DFT results

* Cu2 Ni1, (010)-oriented film, about 11 Å thick, with Ag for the outermost Cu: DFT (LDA) calculated electronic band gap 0.00 eV
* Hf3 Se8 Zr1 (P2/m, #10): optB88-vdW (remark: doubtful: it includes the strain energy of another functional's geometry) formation energy from the elements -1.45 eV atom⁻¹
* Cd1 Hg1 S1 Se1 (R3m, #160), (11-20)-oriented surface, 4.3 Å film: PET-OMAD-S (machine-learned potential) E_surf 0.23 J m⁻²
* N2 Sc1 Y1 (P4/mmm, #123), (1 1 0)-oriented surface, 11.8 Å film: DFT-PBE IP 3.21 eV
* FeCoPt6Ni4 (I4/mmm): EAM (force field) bulk modulus B 217 GPa
* low cristobalite (silicon(IV) oxide), (0 0 1)-oriented surface, 12.4 Å film: HSE06@PBE calculated electronic band gap 5.56 eV [measured: bulk SiO2 (phase not stated): band gap 9.0 eV (300 K)]
* Rb2NiF6 (Fm-3m): DFT-PBEsol D_calc 3.859 g/cm³, mean NN distance 2.055 Å, unit cell dimension a 8.394 Å, average distance d_avg from Rb to the 12 nearest atoms 2.984 Å [measured: a = 8.462 Å (diffraction)]
* Al2 As5 Ga1 In2 (R3m, #160), (11-20)-oriented surface, 6.2 Å film: DFT-PBEsol IP 5.15 eV
* Cs1 F6 Rb1 Ti1 (P3m1, #156): PET-MAD-S 1.6+D3(BJ) (machine-learned potential) elastic stiffness coefficient c44 16.93 GPa, Poisson's ratio (Voigt–Reuss–Hill average) 0.266, polycrystalline P-wave velocity 3.628 km/s, polycrystalline transverse sound velocity 2.047 km/s, θD^el 264.4 K
* PbLi2Sn (Fm-3m), (110) surface, 7.4 Å film: DFT-PBEsol E_surf 0.57 J m⁻²
* LiInNb2N4 (F222): WC calculated electronic band gap 0.00 eV
* Cu2 Se1 Te1 (P-6m2, #187), (11-20)-oriented surface, 6.1 Å film: DFT-PBEsol electronic DOS in a window of about ±0.2 eV centered on the Fermi energy 0.608 states/eV per atom
* Al4 Cu1 Ru1 (R-3m, #166), (11-20)-oriented surface, 6.1 Å film: DFT-PBE work function Φ 4.12 eV
* Ga1 In3 O6 (R3, #146), neutral indium vacancy (VIn) (site 1 of 3), 40-atom cell, from the pure elements: AM05 (remark: doubtful: it includes the strain energy of another functional's geometry) formation enthalpy 8.50 eV
* Mo1 S1 Se1 (P63mc, #186), 2D form, 2 layers: DFT-r2SCAN (remark: doubtful) electron affinity χ 3.70 eV
* Ca6 Hf1 O8 (Fm-3m, #225), neutral oxygen interstitial (O_i), 30-atom cell: HSE06@PBE calculated largest energy gap near the Fermi level 5.622 eV, calculated energy gap between occupied and unoccupied states 5.622 eV